Calculated properties

- Ga$_2$N$_4$SnZn [I-42m]: PBEsol enthalpy of formation -0.30 eV/atom
- anti-CdI2-type tungsten semicarbide: PBEsol enthalpy of formation -0.03 eV/atom [observed: formation enthalpy = -26.4 kJ/mol (298 K)]
- NbPbRh [F-43m]: r²SCAN enthalpy of formation -0.26 eV/atom
- NbOSc$_3$ [Pm-3m]: PBEsol enthalpy of formation -1.14 eV/atom
- As$_3$Cu$_4$Hg$_4$P [I4mm]: LDA (remark: doubtful: it includes the strain energy of another functional's geometry) enthalpy of formation 0.13 eV/atom
- F$_6$PdZr [R-3]: LDA (remark: doubtful: it includes the strain energy of another functional's geometry) enthalpy of formation -2.81 eV/atom
- Bi$_2$Ga$_5$PSb$_2$ [R3m]: r2SCAN+D4 enthalpy of formation -0.12 eV/atom
- Cs$_2$GaInSe$_4$ [C2]: r2SCAN+SOC enthalpy of formation -1.14 eV/atom
- Au$_2$Cl$_6$SnSr [R-3]: rev-vdW-DF2 enthalpy of formation -1.10 eV/atom
- As$_2$Ga$_4$InSb$_3$ [R3m]: r²SCAN enthalpy of formation -0.25 eV/atom
- LiAlO2 [R-3m]: RPA@r2SCAN enthalpy of formation -2.82 eV/atom [observed: LiAlO2 (P41212): formation enthalpy = -1190 kJ/mol (298 K, Kubaschewski's thermochemical tables)]
- Ba$_3$C$_4$La [I4/mmm]: OFR2 (remark: doubtful: it includes the strain energy of another functional's geometry) enthalpy of formation 0.92 eV/atom
- Mg2Nb2Ti [I4/mmm]: HSE06 enthalpy of formation 0.13 eV/atom
- InGaS2 [Pmn21]: LDA (remark: doubtful: it includes the strain energy of another functional's geometry) enthalpy of formation -0.66 eV/atom
- As$_3$Bi$_2$Ga$_3$In$_2$ [R3m]: PET-OMat-S (machine-learned potential) enthalpy of formation -0.09 eV/atom
- Ag$_2$H$_6$LiRh [P-3m1]: optB88-vdW enthalpy of formation -0.02 eV/atom
- CdIn2S4 [I4/m]: LDA+SOC (remark: doubtful: it includes the strain energy of another functional's geometry) enthalpy of formation -0.55 eV/atom
- Pb2CuO2F2 [I4/mmm]: r2SCAN+rVV10 enthalpy of formation -1.64 eV/atom
- nitrate of soda (NaNO$_3$) [R32]: HSE06 enthalpy of formation -0.94 eV/atom [observed: NaNO3 (R-3c): formation enthalpy = -466.68 kJ/mol (298 K)]
- GeNi$_2$SiTi$_2$ [R3m]: PBEsol enthalpy of formation -0.79 eV/atom
- CoI$_6$Na$_2$Sn [R3]: MACE-MPA-0 (machine-learned potential) enthalpy of formation -0.75 eV/atom
- C11b PdTi$_2$: r²SCAN enthalpy of formation -0.47 eV/atom
- LaNiAs [I41md]: HSE06 enthalpy of formation -1.24 eV/atom
- GeLiP [P3m1]: PBEsol enthalpy of formation -0.30 eV/atom